Computed values

SnGe7 (Pmm2), Sb substituting for Sn, 1 in 4 by PET-OMat-S (machine-learned potential) => substitution energy E$_{sub}$ 0.22 eV
Au (Im$\bar{3}$m), Cu on a lattice site, 1 of 32 replaced by GGA-PBE => N(E) within ~0.4 eV of E$_F$ 0.240 states/eV per atom
NbTi$_3$Si$_4$ (Pmmm) by GGA-PBE => cell parameter a 3.590 angstrom, length of lattice vector b 4.388 angstrom, cell length c 7.591 angstrom
Ta3CN2 (Ama2) by GGA-PBEsol => cell parameter a 5.818 angstrom, length of lattice vector b 8.993 angstrom, cell length c 5.254 angstrom, crystallographic density D$_x$ 14.08 g/cm³, mean nearest-neighbour distance 2.083 angstrom, minimum interatomic distance 2.034 angstrom
MoB$_4$ (Immm), (110) facet, film thickness 5.1 Å by LDA => N(E) within ~0.2 eV of E$_F$ 0.398 states/eV per atom
trigonal SSeSn2Te2 (No. 156), neutral Sn on the Te site (Sn_Te) (site 2 of 2), 24-atom host supercell by LDA => N(E) within ~0.4 eV of E$_F$ 0.420 states/eV per atom
VMn (Pm$\bar{3}$m), (110) facet, film thickness 11.9 Å by GGA-PBE (remark: doubtful: it includes the strain energy of another functional's geometry) => E$_{surf}$ 3.30 J/m^2
Sr2TiReO6 (Fm-3m), La substituting for Sr, 1 in 8 by GGA-PBEsol => cell parameter a 7.852 angstrom, mean dopant-site bond length (CN = 12) 2.737 angstrom, relative change in volume per atom 0.093 %
ZrNbO$_4$ (P$\bar{4}$m2), neutral Zr antisite on the Nb site, supercell of 24 atoms by GGA-PBEsol => N(E) within ~0.4 eV of E$_F$ 0.413 states/eV per atom
Ca$_2$Si$_3$C (R32), substitutional Cl on the C site, 1 of 4 replaced by r²SCAN+D3(BJ) => N(E) within ~0.4 eV of E$_F$ 0.311 states/eV per atom
In$_3$PAsSb (P3m1), (11$\bar{2}$0) facet, film thickness 4.4 Å by GGA-PBEsol => electron affinity χ 3.64 eV
rutile VO2 (P42/mnm), (001) surface, 7.1 Å film by RPBE => net magnetic moment μ 0.20 μ_B/atom
zinc blende CdSe (F$\bar{4}$3m) by PET-MAD-S 1.6 (machine-learned potential) => average volume per atom 28.9 Å3/atom; vs lab value: CdSe (P63mc): volume = 28.05 Å³/atom (diffraction)
TaNbAl$_6$ (C2/m), (010) facet, film thickness 3.8 Å by GGA-PBE (remark: doubtful: it includes the strain energy of another functional's geometry) => E$_{surf}$ 2.11 J/m^2
BaSrTiPbO$_6$ (Cm) by GGA-PBEsol (remark: doubtful) => hole conductivity effective mass (directional harmonic mean) 2.141 m0
BaSn (Cmcm) by GGA-PBE => E$_{form}$ -0.71 eV per atom
PtAu, (110) surface slab, approx. thickness: 12 Å, orientation: {100} (parent cubic basis), substitution: Ag for outermost Au by PW91 (remark: doubtful) => N(E) within ~0.2 eV of E$_F$ 0.785 states/eV per atom
Ni4GeSi (Pmn21) by GGA-PBEsol => N(E) within ~0.4 eV of E$_F$ 0.440 states/eV per atom
stishovite (SiO2) (P42/mnm), (100) surface, 4.2 Å film by GGA-PBE => electron affinity χ 4.28 eV; vs lab value: SiO2 (amorphous): electron affinity = 0.9 eV (300 K, approximate)
Ga5PAs4 (Cm), Se substituting for As (site 1 of 2), 1 in 12 by r²SCAN => cell parameter a 6.906 angstrom, length of lattice vector b 20.02 angstrom, cell length c 3.983 angstrom, mean dopant-site bond length (CN = 4) 2.563 angstrom, relative change in volume per atom 1.610 %
SiC (I$\bar{4}$m2), substitutional Ga on the Si site, (001)-oriented, in-plane biaxial strain of -1.2%, 1 of 16 sites doped by HSE => theoretical maximum bandgap in the neighbourhood of the Fermi energy 1.948 eV, theoretical electronic gap between occupied and empty levels 0.000 eV; vs lab value: undoped SiC (4H, P63mc): band gap = 3.3 eV
Ge$_5$SiP$_6$ (Cm), two-dimensional crystal, layer count 2 by LDA => electron affinity χ 4.38 eV
Hf$_2$Zr$_2$TaNbN$_6$ (Amm2) by vdW-DF (remark: doubtful: it includes the strain energy of another functional's geometry) => enthalpy of mixing ΔH$_{mix}$ from the I4mm end members HfZrNbN$_3$ and HfZrTaN$_3$ -1.402 meV per atom
AlN, neutral vacancy on the Al sublattice in a sheet, 32-atom cell, N-rich growth conditions by PET-OMat-S (machine-learned potential) => ΔE$_f$ 7.74 eV
Al$_4$GeO$_8$ (C2/m), neutral vacancy on the Al sublattice (4-fold site), 26-atom supercell, referenced to the pure elements by SevenNet-0 (machine-learned potential) => ΔE$_f$ 11.61 eV
Ta3WMo3 (R3m), Nb substituting for Ta (site 3 of 3), under -2.25% of biaxial strain in the (0001) plane, 1 in 12 by r²SCAN+rVV10 => N(E) within ~0.4 eV of E$_F$ 0.471 states/eV per atom
RhAsI (P3m1), substitutional Se on the As site, 1 of 9 replaced by PBE+D3(BJ) => substitution energy E$_{sub}$ -0.51 eV
Hf2Zr2C3N (R-3m), neutral O interstitial, 32-atom cell by r²SCAN => N(E) within ~0.4 eV of E$_F$ 0.168 states/eV per atom
NaLi3C2O6 (C2/m) by r²SCAN => E$_{form}$ -1.90 eV per atom
TaNb$_3$C$_4$ (Pmm2), substitutional Ti on the Ta site, 1 of 4 replaced by r²SCAN => N(E) within ~0.4 eV of E$_F$ 0.231 states/eV per atom
Ge$_2$Si (C2/m), substitutional Sb on the Ge site (next to 3 Ge and 1 Si), +0.5% biaxial strain in the (001) plane (cubic {311}), 1 in 24 substituted by GGA-PBEsol => theoretical maximum bandgap in the neighbourhood of the Fermi energy 0.400 eV, theoretical electronic gap between occupied and empty levels 0.000 eV
In$_5$GaSbPAs$_4$ (Pm) by PBE+D3 (remark: doubtful: it includes the strain energy of another functional's geometry) => enthalpy of mixing ΔH$_{mix}$ from the Pm end members In$_5$GaP$_2$As$_4$ and In$_5$GaSb$_2$As$_4$ 17.91 meV per atom